Computed values

* monoclinic CeNaPu2S4 [P2/m]: DFT (r2SCAN) shortest Pu–S distance 2.84 angstrom, shortest Ce–S distance 2.87 angstrom, shortest Na–S distance 2.87 angstrom
* tetragonal Ba2Se4Zr [I4/mmm]: r2SCAN+rVV10 density of states effective mass for electrons 0.84 m0, effective conduction band density of states (300 K) 1.9e+19 cm^-3, energy separation to the next conduction band 0.87 eV, hole eff. mass 0.82 m0, effective hole mass for density of states calculations 1.9 m0, valence-band effective DOS at room temperature 6.4e+19 cm^-3
* cubic B12H20N2 [Fm-3]: r2SCAN+rVV10 shortest N–H distance 1.02 angstrom, shortest H–B distance 1.20 angstrom
* orthorhombic CoGa4Zn [Ibam]: DFT (r2SCAN) Co 3d projected DOS at the Fermi level (states/eV per Co atom) 0.43, Zn 3d projected DOS at the Fermi level (states/eV per Zn atom) 0.007, Ga 4s projected DOS at the Fermi level (states/eV per Ga atom) 0.036, Ga 4p projected DOS at the Fermi level (states/eV per Ga atom) 0.15
* La2RuAu [P4/mmm]: DFT (r2SCAN) calculated E_gap with SO coupling 0.00 eV
* monoclinic As7Ca4Ir8 [P21/m]: DFT (r2SCAN) imaginary part of the dielectric constant due to interband transitions at 0.5 eV 47, imaginary part of the dielectric constant due to interband transitions at 0.75 eV 29, imaginary part of the dielectric constant due to interband transitions at 1 eV 22, imaginary part of the dielectric constant due to interband transitions at 1.25 eV 17, imaginary part of the dielectric constant due to interband transitions at 1.5 eV 17, imaginary part of the dielectric constant due to interband transitions at 2 eV 17
* orthorhombic Cl3HgTl [Pnma]: hybrid DFT (HSE06) calculated bandgap energy 3.5 eV; vs observed: band gap 2.74 eV (single crystal, 292 K, optical absorption edge)
* hexagonal BBi2Zr6 [P-62m]: DFT (r2SCAN) per-atom electron population of the occupied Zr(4d) states 3.1, occupied Zr 4d band centre relative to E_F -1.72 eV, per-atom electron population of the occupied B(2p) states 2.6, occupied B 2p band centre relative to E_F -2.33 eV, per-atom electron population of the occupied Bi(6s) states 1.6, occupied Bi 6s band centre relative to E_F -11.88 eV
* orthorhombic InRh2Y6 [Immm]: DFT (r2SCAN) average QTAIM charge of Y 1.18 e, average QTAIM charge of Rh -2.39 e, average QTAIM charge of In -2.29 e
* orthorhombic EuO3Se [Pnma]: DFT (r2SCAN) valence-band effective DOS at room temperature 2.5e+21 cm^-3, E(VB) − E(VB−1) in the spin channel of the valence-band maximum 0.00 eV
* rhombohedral CaIrLa2 [R-3m]: DFT (r2SCAN) electronic DOS at the Fermi energy 0.94 per eV per atom
* Mg2TiO4 [C2]: DFT (r2SCAN) energy spacing of the two uppermost valence bands 0.00 eV
* monoclinic Li2Se4Tl2U [C2/m]: r2SCAN+rVV10 per-atom electron population of the occupied Se(4p) states 4.6, occupied Se 4p band center relative to the valence band maximum -2.48 eV
* Cu5Mn2O10 [P-1]: r2SCAN+U m_e* 7.40 m0
* ScIrGa4Al [P4/mmm]: DFT (r2SCAN) reflectance at 450 nm 49 %, reflectance at 550 nm 55 %, reflectance at 633 nm 58 %, reflectance at 650 nm 59 %
* La2Pd4GaGe3 [P-4m2]: DFT (r2SCAN) imaginary part of the dielectric constant due to interband transitions at 0.5 eV 87, imaginary part of the dielectric constant due to interband transitions at 0.75 eV 49, imaginary part of the dielectric constant due to interband transitions at 1 eV 27, imaginary part of the dielectric constant due to interband transitions at 1.25 eV 19, imaginary part of the dielectric constant due to interband transitions at 1.5 eV 16, imaginary part of the dielectric constant due to interband transitions at 2 eV 12